We ran r²SCAN on CaBi2PdO6 [R3] (at 300 K) and found that its κ_lat is 1.9 W/(m K), its lattice contribution to thermal conductivity in the isotopically pure limit is 1.9 W/(m K), its lattice thermal conductivity at a grain size of 100 nm is 1.6 W/(m K), its lattice component of thermal diffusivity is 0.77 mm²/s, its isochoric volumetric heat capacity is 2.42 MJ/(m³ K) and its anharmonic phonon linewidth as a percentage of phonon frequency (weighted by heat capacity) is 5.4.
We ran r²SCAN+rVV10 on AgInSiSe4 [I-4] (at 600 K) and found that its cutoff frequency for 50% of the phonon heat transport in 100 nm grains is 29 cm-1 and its cutoff frequency for 90% of the phonon heat transport in 100 nm grains is 61 cm-1.
We ran r²SCAN+U on HfTaMoO6 [P-31c] (at 600 K) and found that its κ_lat is 5.4 W/(m K), its lattice contribution to thermal conductivity in the isotopically pure limit is 5.5 W/(m K), its lattice thermal conductivity at a grain size of 100 nm is 3.7 W/(m K), its lattice component of thermal diffusivity is 1.7 mm²/s, its isochoric volumetric heat capacity is 3.17 MJ/(m³ K) and its anharmonic phonon linewidth as a percentage of phonon frequency (weighted by heat capacity) is 4.2.
We ran r²SCAN+U and HSE06 on ScV2O6 [Cm] and found that its single-crystal elastic constant C46 is -24.7 GPa.
We ran r²SCAN+U on purpurite (MnPO4) and found that its ω_max is 1164 cm-1, its highest zone-centre LO frequency is 1163 cm-1, its average phonon frequency is 496 cm-1, its Debye temperature from the mean lattice vibrational frequency is 951 K, its largest gap in the vibrational density of states (VDOS) is 136 cm-1 and its E_ZPE is 92.2 meV/atom.
We ran r²SCAN on ordered Ba0.5Sr0.5ZnOTe [P3m1] and found that its single-crystal elastic constant C11 is 94.0 GPa, its single-crystal elastic constant C12 is 43.6 GPa, its single-crystal elastic constant C13 is 26.3 GPa, its single-crystal elastic constant C33 is 72.9 GPa, its single-crystal elastic constant C44 is 23.0 GPa and its single-crystal elastic constant C14 is -2.2 GPa.
We ran r²SCAN on Lu2Si2O7 [P21/c] and found that its mean atomic volume is 12.4 A^3/atom. Experimentally, Lu2Si2O7 (C2/m) has a volume of 12.51 Å³/atom (293 K, diffraction).
We ran r²SCAN on CaAl2SiO6 [Cc] and found that its position of the strongest infrared absorption band is 749 cm-1, its IR intensity of the most intense mode is 873 km/mol, its total integrated IR intensity is 7500 km/mol and its maximum polar LO phonon wavenumber is 1091 cm-1.
We ran r²SCAN on Ba3Ti2O7 [Fmm2] and found that its avg. on-site spring constant k of Ba is 125 N/m, its avg. on-site spring constant k of Ti is 316 N/m and its avg. on-site spring constant k of O is 152 N/m.
We ran r²SCAN+rVV10 on BaGa2Te4 [P4/nbm] and found that its specific heat cv at 298 K is 0.215 J g⁻¹ K⁻¹.
We ran r²SCAN+rVV10 and r²SCAN on h-BN [P63/mmc] and found that its Raman shift of the strongest line is 1371 cm-1, its area fraction of the most intense Raman line in per cent is 97, its Raman scattering efficiency S of the strongest mode is 450 ×10⁻⁹ per cm per sr, its total Raman scattering efficiency is 460 ×10⁻⁹ per cm per sr and its directionally averaged high-frequency permittivity is 3.88. When it is measured, the electronic permittivity is 4.95 (hexagonal, in the basal plane, 298 K, pyrolytic, infrared reflectance).
We ran r²SCAN on Sc2(HPO3)3 [P63/m] and found that its ΔEf is -2.42 eV per atom.
We ran r²SCAN with spin–orbit coupling on hole-type charge carriers in Ag2MgSiSe3S [Cm] and found that its Seebeck coefficient at 300 K and a carrier concentration of 1e+18 cm⁻³ is 575 μV K⁻¹, its Seebeck coefficient at 300 K and a carrier concentration of 1e+19 cm⁻³ is 379 μV K⁻¹, its Seebeck coefficient at 300 K and a carrier concentration of 1e+20 cm⁻³ is 200 μV K⁻¹ and its Seebeck coefficient at 300 K and a carrier concentration of 1e+21 cm⁻³ is 69 μV K⁻¹.
When orthorhombic CaTiO3 [Pnma] is calculated with r²SCAN (remark: has imaginary modes; without LO-TO splitting), the highest Γ-point phonon frequency is 813 cm-1.
We ran r²SCAN with spin–orbit coupling on electron carriers in Ba2MgP2 [Ibam] (remark: The undoped crystal's own electrons and holes change the coefficient by 10 μV/K or more up to 10¹⁸ per cm³ at 900 K, and the second set's often at heavier doping and lower temperature too. Those values hang on the gap, and on giving electrons and holes the same relaxation time. r2SCAN usually makes a gap too narrow. HSE06 gives these bands a gap of 1.27 eV) and found that its Seebeck coefficient at 300 K and a carrier concentration of 1e+18 cm⁻³ is -386 μV K⁻¹, its Seebeck coefficient at 300 K and a carrier concentration of 1e+19 cm⁻³ is -197 μV K⁻¹, its Seebeck coefficient at 300 K and a carrier concentration of 1e+20 cm⁻³ is -61 μV K⁻¹ and its Seebeck coefficient at 300 K and a carrier concentration of 1e+21 cm⁻³ is -40 μV K⁻¹.
We ran r²SCAN+U on CuNiFeF6 [P42nm] and found that its Cu c-axis RMS displacement at 298 K is 0.076 Å, its rms displacement of Cu perpendicular to c at 298 K is 0.091 Å, its Ni c-axis RMS displacement at 298 K is 0.076 Å, its rms displacement of Ni perpendicular to c at 298 K is 0.083 Å, its Fe c-axis RMS displacement at 298 K is 0.078 Å and its rms displacement of Fe perpendicular to c at 298 K is 0.086 Å.
When hole-type charge carriers in BaSrGeO4 [P212121] is calculated with r²SCAN with spin–orbit coupling (remark: The holes are so heavy that they may hop rather than move in bands, which the calculation assumes), the Seebeck coefficient at 300 K and a carrier concentration of 1e+18 cm⁻³ is 744 μV K⁻¹, the Seebeck coefficient at 300 K and a carrier concentration of 1e+19 cm⁻³ is 546 μV K⁻¹, the Seebeck coefficient at 300 K and a carrier concentration of 1e+20 cm⁻³ is 348 μV K⁻¹ and the Seebeck coefficient at 300 K and a carrier concentration of 1e+21 cm⁻³ is 156 μV K⁻¹.
When electron carriers in Ba2Mg3H10 [C2/m] is calculated with r²SCAN with spin–orbit coupling, the (PF/τ)_max (300 K) is 6.1 ×10¹⁰ W/(m K² s), the (PF/τ)_max (600 K) is 13 ×10¹⁰ W/(m K² s) and the (PF/τ)_max (900 K) is 19 ×10¹⁰ W/(m K² s).
We ran r²SCAN+U on MgFeInO4 [Imma] and found that its rms vibrational amplitude of magnesium along a single axis at T = 0 K is 0.050 Å, its rms vibrational amplitude of iron along a single axis at T = 0 K is 0.038 Å, its rms vibrational amplitude of indium along a single axis at T = 0 K is 0.032 Å and its rms vibrational amplitude of oxygen along a single axis at T = 0 K is 0.053 Å.
When CuCr2S4 [Fd-3m] is calculated with r²SCAN, the shortest Cu–S distance is 2.25 Å and the shortest Cr–S distance is 2.39 Å.
When MgZn3O4 [Cm] (at 600 K) is calculated with r²SCAN, the cutoff frequency for 50% of the phonon heat transport in 100 nm grains is 93 cm-1 and the cutoff frequency for 90% of the phonon heat transport in 100 nm grains is 210 cm-1.
We ran r²SCAN+rVV10 on MgMnSe2 [R3m] (at 300 K) and found that its lattice thermal conductivity κL of an individual 100 nm crystallite along the a axis is 6.4 W/(m K), its intragranular κ_lat along the b axis (grain size 100 nm) is 6.4 W/(m K) and its intragranular κ_lat along the c axis (grain size 100 nm) is 5.1 W/(m K).
When CaInAlS4 [Cmcm] is calculated with r²SCAN, the first moment of the normalized calcium partial phonon density of states is 180 cm-1, the first moment of the normalized indium partial phonon density of states is 122 cm-1, the first moment of the normalized aluminum partial phonon density of states is 326 cm-1 and the first moment of the normalized sulfur partial phonon density of states is 235 cm-1.
When β-ZnB4O7 (at 600 K) is calculated with r²SCAN, the cubic anharmonicity of the forces at classical thermal amplitudes as a percentage of the harmonic term is 14, the four-phonon scattering as a percentage of all scattering of heat-carrying phonons is 7 and the 100 × κC/(κP + κC) is 11.